Compound; Space group; System; Functional; Remark; Result; observed
tetragonal CoNiAl₂; P4/mmm; biaxially strained by +3% in the (001) plane, cell otherwise fixed; PBEsol; -; theoretical electronic band gap 0.0 eV; -
orthorhombic HfSn₃O₈; C222; -1.5% biaxial strain parallel to (001); r2SCAN; -; theoretical electronic band gap 3.3 eV; -
CdZnS2; P3m1; -; PBEsol+D3; -; average electron effective mass 0.15 mₑ; -
orthorhombic PbSrZr₂O₆; Amm2; -; PBE; doubtful: it includes the strain energy of another functional's geometry; enthalpy of formation -2.9 eV per atom; -
tetragonal ordered Ba₀.₅Ca₀.₅NbO₃; P4/mmm; -1.5% biaxial strain parallel to (110); PBEsol; -; strain perpendicular to the (110) plane 1.421 %; -
monoclinic ordered WVS₃.₅Se₀.₅; Pm; -; PBE+D3(BJ); -; mean V-site bond distance (CN = 6) 2.363 angstrom; -
trigonal ordered In₀.₅Al₀.₅N; P3m1; biaxially strained by +1% in the (0001) plane, cell otherwise fixed; SevenNet-0 (machine-learned potential); -; "ΔE vs. the undeformed cell 3.109 meV per atom; ⟨σ_∥⟩ (tension positive) 3.665 GPa"; -
Cu5Cl3Br2; Immm; -; PBEsol; -; average volume per atom 17 Å3/atom; -
monoclinic LaYAl₂O₆; Pm; -; PBE; -; average electron effective mass 0.50 mₑ; -
Heusler VNi₂Sn; Fm3̄m; -; PBEsol; -; "mass per unit volume 8.988 g/cm³; mean nearest-neighbour distance 2.582 angstrom; a 5.964 angstrom; mean Ni-site bond distance (CN = 8) 2.582 angstrom"; a = 6.035 Å (diffraction)
Al3AsSb2; Imm2; +2.4% biaxial strain in the (001) plane, other dimensions held; PET-OMat-S (machine-learned potential); -; lowest zone-centre optic mode frequency (negative when imaginary) 69.89 cm^-1; -
trigonal GaAl₂N₃; P3̄m1; -; PET-OMat-S (machine-learned potential); -; average volume per atom 9 Å3/atom; -
half-Heusler ZrCoBi; -; uniaxial strain ε = -0.5% along [001]; PBEsol; -; "ΔE vs. the undeformed cell 0.364 meV per atom; uniaxial normal stress (compression negative) -1.176 GPa"; -
rhombohedral Bi₃Sb₂Te₅; R3̄m; -; PBE; -; average DOS within approximately ±0.2 eV of the Fermi level 0.561 states/eV per atom; -
monoclinic ordered Sn₁.₅Ge₀.₅C; Pm; -; PET-OMat-S (machine-learned potential); -; average volume per atom 20 Å3/atom; -
lime (calcia); -; +1% biaxial strain parallel to (001); GW (G0W0@PBEsol); -; theoretical electronic band gap 5.9 eV; unstrained CaO (Fm-3m): band gap 6.9 eV (direct, optical)
orthorhombic Cd₂GaTaAs₄; Pmm2; -; r2SCAN; -; B_0 62 GPa; -
hexagonal Ti₃Co₃Ge₂Si; P6̄2m; -; PBEsol; -; total magnetic moment per atom 0.0 μB per atom; -
trigonal YLiOS; P3m1; -; r2SCAN; -; theoretical direct band gap 3.030 eV; -
Fe7Ru; Im-3m; -; LDA; -; enthalpy of formation 0.1 eV per atom; -
monoclinic Y₂CdZrO₆; P2₁/c; -; HSE06@PBE; -; theoretical electronic band gap 3.4 eV; -
TlI; -; sheet; HSEsol; -; theoretical direct band gap 3.234 eV; -
tetragonal SnCuO₂; P4mm; -; LDA; -; "average DOS within approximately ±0.2 eV of the Fermi level 0.448 states/eV per atom; mean Fermi velocity ⟨v_F⟩ 3.262 10⁵ m/s"; -
orthorhombic Pd₄HfSi; Pmmn; -; PBE; -; average DOS within approximately ±0.4 eV of the Fermi level 0.447 states/eV per atom; -
trigonal InGa₅P₃As₃; P3m1; -; GFN1-xTB (tight binding); -; average volume per atom 23 Å3/atom; -
rhombohedral NbSi₆C₇; R3m; -; PBE; -; average volume per atom 11 Å3/atom; -
rhombohedral ordered Ta₀.₈Nb₀.₂C; R3̄m; uniaxial strain ε = -2% along [0001]; PBE; -; "average DOS within approximately ±0.2 eV of the Fermi level 0.355 states/eV per atom; ΔE vs. the undeformed cell 6.251 meV per atom; uniaxial normal stress (compression negative) -8.985 GPa"; -
cubic PbGeSi₄N₈; F4̄3m; -; GFN1-xTB (tight binding); -; B_0 188 GPa; -
orthorhombic CaZnCd₂F₈; Immm; -; HSE06@PBE; -; theoretical direct band gap 6.003 eV; -
orthorhombic MgBe₂H₆; C222; -; PET-MAD-S 1.6 (machine-learned potential); -; enthalpy of formation 0.0 eV per atom; -
trigonal Ge₂SbAlTe₅; P3m1; -; LDA; -; average volume per atom 26 Å3/atom; -
orthorhombic MnCuAs (copper manganese arsenide); Pmm2; -; PBE; -; total magnetic moment per atom 1.2 μB per atom; -